Formula & Space group & Case & Functional & Remark & Result & measured \\
\hline
zinc-blende ZnSe & F-43m & - & PBEsol+D3(BJ) & - & atomic volume 21.7 A^3/atom & volume 22.55 Å³/atom (diffraction) \\
FeGeSi & Fmmm, #69 & - & revPBE & - & calculated bandgap 0.00 eV & - \\
In2Ga2Al3P7 & I-4m2 & -1% uniaxial strain along [001] & DFT (PBEsol) & - & hole conductivity effective mass (directional harmonic mean) 0.258 mₑ; strain energy 0.523 meV atom⁻¹; longitudinal stress in uniaxial tension (+) or compression (−) -0.746 GPa & - \\
PdLi$_{2}$O$_{2}$ & Immm, #71 & uniaxial strain ∥ [010]: -0.75% & DFT (PBEsol) & without LO-TO splitting & ω$_{max}$(Γ) 635 cm-1 & - \\
InGaS3 & R32 & +1.6% biaxial strain in the (0001) plane & HSE06@PBE & - & calculated bandgap 1.16 eV & unstrained InGaS3 (P61): band gap 2.73 eV (imaging spectroscopic ellipsometry) \\
IrPtSi$_{2}$ & Pmn2$_{1}$, #31 & - & DFT (PBE) & - & electronic DOS in a window of about ±0.2 eV centered on the Fermi energy 0.130 states/eV per atom & - \\
ordered Ti$_{0.25}$Zr$_{0.75}$O$_{2}$ & P-4m2, #115 & - & DFT (PBE) & - & density ρ 5.549 g/cm3; avg. NN distance r$_{NN}$ 2.033 Å; cell length a 3.570 Å; cell length c 10.55 Å; mean distance between the titanium site and the 4 closest atoms 1.990 Å & - \\
theta-Al$_{2}$O$_{3}$ & C2/m, #12 & - & DFT (PBEsol) & - & average electron effective mass 0.37 mₑ & - \\
LaNbO4 & P-4m2 & on the lattice of YNbO4 & PW91 & - & calculated bandgap 1.20 eV & LaNbO4 (C2/c): optical gap 4.35 eV (from a fit that allows for excitons, at an unstated temperature, by diffuse reflectance, on a powder) \\
Ta & Fm-3m, #225 & - & r2SCAN meta-GGA & doubtful: the cell is unstable against strain in DFT & elastic tensor component C$_{11}$ 127.8 GPa; elastic tensor component C$_{12}$ 234.8 GPa; elastic tensor component C$_{44}$ 83.49 GPa & - \\
CrTiCN & Cm & +1.5% biaxial strain in the (001) plane & DFT (PBEsol) & - & net magnetic moment μ 0.00 μ_B/atom & - \\
rock-salt InSe & - & - & revTPSS & doubtful: it includes the strain energy of another functional's geometry & ΔH$_{f}$ -0.42 eV atom⁻¹ & InSe (phase not stated): formation enthalpy -120 kJ/mol \\